At the DFT-PBEsol level, a two-dimensional crystal of Mo2Se2STe (remark: doubtful) shows an ionization potential of 5.00 eV. According to DFT (r2SCAN), Al4HfZrC5 in R3m (-3% biaxial strain in the (11-20) plane) has a calculated E_gap of 0.00 eV. At the PET-OMat-S (machine-learned potential) level, MgCoO2 in Pmn2_1 (biaxially strained by +2% in the (010) plane, cell otherwise fixed) shows a strain energy per atom of 7.524 meV atom⁻¹ and an avg. in-plane stress (+ = tension) of 4.636 GPa. According to SevenNet-l3i5 (machine-learned potential), NiAs-type chromium monotelluride (-2.4% biaxial strain parallel to (11-20)) has a strain energy per atom of 5.727 meV atom⁻¹ and an avg. in-plane stress (+ = tension) of -1.655 GPa. According to HSE06@PBE, zinc selenide in P6_3mc (using the ZnS cell parameters) has a calculated E_gap of 2.93 eV. In experiments on unstrained ZnSe (phase not stated), the band gap is 2.7 eV (300 K, direct; zincblende and wurtzite not distinguished). At the DFT-PBEsol level, Zn4Ga2O7 in P6_3/mmc shows an electron effective mass m* of 0.18 m_e. At the PBE+D3(BJ) level, TaWSe2Te2 in P-6m2 shows a DOS within ~0.2 eV of E_F of 0.829 states/eV per atom. At the DFT-PBEsol level, Fe3PtPd4 in P4/mmm shows a DOS within ~0.2 eV of E_F of 0.804 states/eV per atom, a spin polarization around the Fermi energy of -53.81 % and a maximum site-projected spin moment of 3.042 μB. According to DFT-PBE, niobium in Im-3m (+0.75% biaxial strain parallel to (001)) has a volume per atom of 18.2 Å^3/atom. Experiment gives unstrained Nb (Im-3m) a volume of 17.98 Å³/atom (diffraction). According to HSE06@PBE, Mg2GeO2Se2 in Cm (-1.5% uniaxial strain along [010]) has a calculated lowest direct bandgap of 1.625 eV. According to HSE06@PBE, P2TeO8 in C2/m has a calculated lowest direct bandgap of 2.762 eV. According to hybrid DFT (HSE06), cubic perovskite strontium ferrate(IV) in Pm-3m (FM spin arrangement) has a calculated E_gap of 0.00 eV. As measured, SrFeO3 (Pm-3m) has a band gap of 0.0 eV (film, ellipsometry). At the DFT-PBE level, PbBi in C2/m shows a unit-cell parameter a of 15.92 Å, a b lattice parameter of 4.749 Å, a c of 7.432 Å, a calculated density of 9.874 g/cm3, an average nearest-neighbor distance of 3.194 Å and an angle β between the conventional lattice vectors a and c of 94.71 °. At the PET-MAD-S 1.6 (machine-learned potential) level, ScTiN2 in Pmmn shows an isotropic shear modulus μ (Hill approximation) of 169.3 GPa, a VRH-averaged elastic modulus E of 410.6 GPa, a ν_VRH of 0.212, a longitudinal sound velocity v_l (polycrystalline) of 9.785 km s⁻¹, a polycrystalline shear wave velocity of 5.913 km s⁻¹ and a Debye temperature Θ_D from the average sound velocity of 892.8 K. At the PET-MAD-S 1.6 (machine-learned potential) level, CdZnS2 in P-4m2 shows a C44 of 31.95 GPa, a ν_VRH of 0.348, a longitudinal sound velocity v_l (polycrystalline) of 4.644 km s⁻¹, a polycrystalline shear wave velocity of 2.244 km s⁻¹ and a Debye temperature Θ_D from the average sound velocity of 266.8 K. According to PET-OMat-S (machine-learned potential), Cu2SnPd in P-6m2 has a frequency of the lowest Γ-point optical mode (negative values denote imaginary frequencies) of 82.94 cm^-1.